Computed values

r²SCAN predicts that Mn₃Al₃SiGe₂ (space group Aem2) has a volume of 12.5 Å³ per atom.
PBEsol predicts that Mg₃Pd₄In₂ (space group P3̄m1) (remark: without LO-TO splitting) has a maximum zone-center phonon frequency (no LO-TO splitting) of 283 cm-1.
r2SCAN+D3(BJ) gives K₂TeI₆ (space group R3̄) a stiffness matrix element C33 of 17.25 GPa, a stiffness matrix element C44 of 5.23 GPa and a Voigt-Reuss-Hill Poisson ratio ν_VRH of 0.362.
PET-OMat-S (machine-learned potential) predicts that FeNi₅ (space group P6̄2m) has a volume of 10.9 Å³ per atom.
PBEsol predicts that MgMn₂Al₅ (space group I4/mmm) has an E_form of -0.10 eV/atom.
MACE-MPA-0 (machine-learned potential) gives CaSn₃ (space group Pm3̄m) a Voigt–Reuss–Hill shear modulus of 17.77 GPa, a Hill-averaged Young's modulus of 46.73 GPa, a stiffness matrix element C11 of 58.91 GPa, a stiffness matrix element C12 of 33.57 GPa, a stiffness matrix element C44 of 22.30 GPa and a Voigt-Reuss-Hill Poisson ratio ν_VRH of 0.315.
BEEF-vdW predicts that Pt₂Sn₃ (space group P2₁/m) (biaxial ε_∥ = +1.5%, (010) plane) (remark: doubtful) has a strain energy of 2.548 meV atom⁻¹.
optPBE-vdW predicts that Ca₂AgBiSe₄ (space group P2/m) (remark: doubtful) has an average electron effective mass of 0.26 mₑ.
rVV10 predicts that C₅RuSe₅ (space group C2/c) (under 8 GPa pressure) has a hole conductivity effective mass (directional harmonic mean) of 0.668 mₑ.
LDA predicts that LuNi₅ (space group P6/mmm) ([0001] axis strained uniaxially by +3%) has a net spin moment of 0.16 μ_B/atom.
r²SCAN predicts that SrCa₃MgIn₃ (space group R3m) (R3m ordering, 50% unlike pairs) has a DOS within ~0.4 eV of E_F of 0.489 states/eV per atom.
rev-vdW-DF2 predicts that ordered Hf₀.₅Zr₀.₅CuGa (space group P6̄m2) (P6̄m2 ordering, 25% unlike pairs) (remark: doubtful: it includes the strain energy of another functional's geometry) has an energy relative to the P6̄m2 ordering with 50% unlike pairs of -11.92 meV atom⁻¹.
HSE06 gives MnRh (space group Pm-3m) (spins parallel) a calculated E_gap of 0.00 eV.
r²SCAN gives Ir₈Ni₃ (space group C2/m) ([001] axis strained uniaxially by +1.5%) a volume of 13.4 Å³ per atom.
PBEsol gives NbPt₂Co (space group P4/mmm) a calculated E_gap of 0.00 eV.
rVV10 predicts that C₈H₂₆Ga₂N₄ (space group P1̄) has a volume of 8.3 Å³ per atom. In experiments on it, the volume is 9.65 Å³/atom (213 K, diffraction).